compound	space group	case	method	remark	atomic volume [Å^3/atom]	experimental value
Mg$_2$Zn$_5$O$_7$ (magnesium zinc oxide)	R3m	at a pressure of 16 GPa	rigid-ion Morse (force field)	-	10.8	-
W$_2$SSe$_3$	P3m1	-	rVV10	-	20.5	-
Ag3Sb	Pmm2	-	r2SCAN meta-GGA	-	19.7	volume = 18.93 Å³/atom (diffraction)
Pb$_2$BiVO$_6$ (lead bismuth vanadium oxide)	P4/mmm	-	GGA-PBEsol	not the ground state	14.0	Pb2BiVO6 (Pc): volume = 16.36 Å³/atom (diffraction)
SrAg2O2	I41/amd	-	r2SCAN meta-GGA	-	16.7	-
CdInAlO$_4$ (cadmium indium aluminum oxide)	R3m	-2% uniaxial strain parallel to [11-20]	GGA-PBEsol	-	12.2	-
Sr$_2$BiTaO$_6$ (strontium bismuth tantalum oxide)	P4/mmm	at a pressure of 6 GPa	GGA-PBE	-	14.9	-
intermetallic Na$_6$ZnTl$_2$	C2/m	-	GGA-PBEsol	-	28.8	-
Mn$_3$Fe$_3$SnGe (manganese iron tin germanide)	P-6m2	at a pressure of 10 GPa	GGA-PBEsol	-	11.7	-
intermetallic PtAu	R-3m	-	EAM (force field)	-	16.0	-
LaLuTaNbO$_8$	P2	-	r2SCAN meta-GGA	-	12.9	-
NbTiGe$_2$Si$_2$	F222	-	MACE-MPA-0 (machine-learned potential)	-	15.3	-
Ag2TaNbO6	R3	-	GGA-PBEsol	-	12.0	-
SnMgO$_2$ (tin magnesium oxide)	P4mm	at a pressure of 6 GPa	PBEsol+D3	doubtful: it relaxed to a cell whose proportions differ from the given one's by over 8%	14.3	-
Ca2ZrSnO6	P4/mmm	-	WC	-	13.5	-
Ti$_3$CoSi$_4$ (titanium cobalt silicide)	Pm	-	MACE-MPA-0 (machine-learned potential)	-	13.9	-
Sc$_2$AlInN$_4$ (scandium aluminum indium nitride)	Imma	ordered, space group Imma, 62% unlike pairs	PET-MAD-S 1.6 (machine-learned potential)	-	10.9	-
InGaSbAs	Cm	-	DFT-LDA	-	27.8	-
Sn2GeTe3	P-3m1	-	PET-OMAD-S (machine-learned potential)	-	29.1	-
K2TaNbO6	Amm2	-	GGA-PBEsol	-	19.6	-
Ba$_4$SrZr$_5$O$_{15}$ (barium strontium zirconium oxide)	Cmmm	+0.75% isotropic strain within the (001) plane	GGA-PBE	-	15.2	-
PtNiSi$_4$ (platinum nickel silicide)	R-3m	at a pressure of 2.5 GPa	GGA-PBE	-	14.9	-
MgSnBi2	R3m	-	r2SCAN meta-GGA	-	37.3	-
SnGeSc4Te8	C222, no. 21	-	PET-OMAD-S (machine-learned potential)	-	28.9	-
FeSi-type RuSi	P2$_1$3	-	GGA-PBEsol	-	12.9	-
L10 PtFe	P4/mmm	-	GGA-PBEsol	-	13.4	volume = 13.70 Å³/atom (diffraction)
Sn$_2$Ge$_3$Si$_3$	Pm	-	PET-OMAD-S (machine-learned potential)	-	24.4	-
GeSi5C6	P3m1	-	SevenNet-0 (machine-learned potential)	-	10.8	-
AgCrO$_2$ (silver chromium oxide)	C2/m	-0.75% isotropic strain within the (010) plane	GGA-PBEsol	-	11.4	unstrained AgCrO2 (R-3m): volume = 11.90 Å³/atom (diffraction)
Bi$_4$Si$_3$O$_{12}$	I-43d	+0.8% uniaxial strain parallel to [001]	PET-MAD-S 1.6 (machine-learned potential)	-	14.5	unstrained Bi4Si3O12 (I-43d): volume = 14.32 Å³/atom (diffraction)
SnSi$_4$C$_5$	R3m	-1.5% uniaxial strain parallel to [11-20]	GFN1-xTB (tight binding)	-	11.6	-
Sr$_2$TiTaO$_6$ (strontium titanium tantalum oxide)	P4/mmm	-	GGA-PBE	-	12.9	-